First-principles data

Calculations on ordered Mg₀.₂₅Zn₀.₇₅Te (P4̄m2, #115) with PBEsol, Reuss's bound at 300 K yield a PBEsol Reuss bulk modulus KR at 300 K of 45 GPa.

With DFT-HSE06, we obtain for LiNaO (P2₁3, #198) a calculated band-gap energy of 4.22 eV.

Calculations on cubic perovskite cesium cadmium fluoride with the RPA on the volume (on PBE's orbitals) yield a RPA atomic volume of 17.87 A^3/atom.

With DFT-r2SCAN, we obtain for CaCdN₂Sr (P3m1, #156) a D_calc of 5.13 g/cm^3 and a cohesive energy (E_coh) of 3.43 eV per atom.

With r2SCAN+rVV10, we obtain for Na6OTe2 (Fm-3m) a cell volume per atom of 24.3 A^3/atom.

With DFT-r2SCAN, we obtain for AgLa₅O₇S₅Ti₂ (Pnma, #62) a cell volume per atom of 17.9 A^3/atom. In the lab, it shows a volume of 17.91 Å³/atom (diffraction).

With r2SCAN+U+rVV10 fit to orders, Monte Carlo, we obtain for vanadium tetrafluoride (Cmce, #64) a Néel temperature from energy mapping of 19 K.

Calculations on LuNi₂Pb (Fm3̄m, #225) with DFT-r2SCAN yield a ΔHf of -0.24 eV per atom.